DFT results

Pb2Sn2SeTe3 (R3m) / PBEsol (remark: doubtful: the gap is so narrow that the bands may be crossed or inverted) / calculated electronic band gap: 0.14 eV
LuNi4Ge (F-43m) / optB88-vdW / formation enthalpy: -0.36 eV atom⁻¹
NiRhAl2 (R3m) / PBEsol / bulk modulus B: 152 GPa
Cd6S3Se2Te (P-4m2) / r2SCAN / calculated direct gap Eg,dir: 0.914 eV
GeSiC3 (R-3m) / r2SCAN+rVV10 / volume: 10.3 Å³ per atom
LiC2N2Br (C2/m) / r2SCAN / volume: 16.1 Å³ per atom
VSi (P213) / PBEsol / volume: 12.9 Å³ per atom
ScO2 (C2/m), +1.5% [100] uniaxial strain / PET-OMat-S+D3(BJ) (machine-learned potential) (remark: without LO-TO splitting) / highest-frequency Γ mode without LO–TO splitting: 916 cm-1
Mn2CoAl (P4mm) / r2SCAN (remark: without LO-TO splitting) / highest-frequency Γ mode without LO–TO splitting: 331 cm-1
Ba2SrIn2AsP3 (Cm) / HSE06 / max. Γ phonon freq. (computed cell): 304.4 cm-1 / alloy formation enthalpy from the C2/m parent compounds Ba2SrIn2As4 and Ba2SrIn2P4: 5.779 meV per atom
NiAs-type PdTe, -2.25% [0001] uniaxial strain / HISS / volume: 21.0 Å³ per atom [lab value: unstrained PdTe (P63/mmc): volume = 21.17 Å³/atom (diffraction)]
wurtzite CdSe (P63mc), -2% biaxial strain in the (10-10) plane / r2SCAN / total energy per atom referenced to zero strain: 4.883 meV per atom / mean in-plane stress (negative in compression): -1.354 GPa
Sc2P (P4/nmm) / PET-MAD-S 1.6 (machine-learned potential) / bulk modulus B: 98 GPa
PbSbO2I (I4mm) / r2SCAN / formation enthalpy: -1.24 eV atom⁻¹
TeO2 (Fdd2) / PBEsol (remark: doubtful: it relaxed to a cell whose proportions differ from the given one's by over 8%) / volume: 15.4 Å³ per atom [lab value: TeO2 (P41212): volume = 14.70 Å³/atom (diffraction)]
In2Ga5N7 (I-4m2) / PBEsol / volume: 12.5 Å³ per atom
WV3N4 (Pmm2), at the lattice parameters of WMo3N4 / LDA+SOC / density of states within about 0.2 eV of the Fermi energy: 0.438 states/eV per atom
Li3NbO4 (I4/mmm) / PBEsol / volume: 8.8 Å³ per atom [lab value: Li3NbO4 (C2/m): volume = 9.48 Å³/atom (300 K, diffraction)]
Na2TlInF6 (R3) / r2SCAN+D4 / effective mass of electrons: 0.80 m₀
CaRuZn2 (P4/mmm) / HSE12+SOC / lowest zone-centre optic mode frequency (negative when imaginary): 136.8 cm-1
chalcopyrite BeSiN2 (I-42d), +2% biaxial strain in the (110) plane / r2SCAN / lowest zone-centre optic mode frequency (negative when imaginary): 450.6 cm-1 / orientation-averaged phonon thermal conductivity at 300 K: 120.9 W/m·K / lattice contribution to the thermal conductivity normal to the c axis at 300 K: 113.6 W/m·K / lattice thermal conductivity κL along c at 300 K: 135.5 W/m·K / κl,avg (300 K, no isotope scattering): 125.3 W/m·K
Zr4AsO2S (P-6m2) / HSEsol / calculated electronic band gap: 0.00 eV
Ag4Cl3Br (I-42m), -0.75% [001] uniaxial strain / HISS / calculated direct gap Eg,dir: 3.230 eV
Mg2RuGa3 (R-3m) / r2SCAN (remark: without LO-TO splitting) / highest-frequency Γ mode without LO–TO splitting: 314 cm-1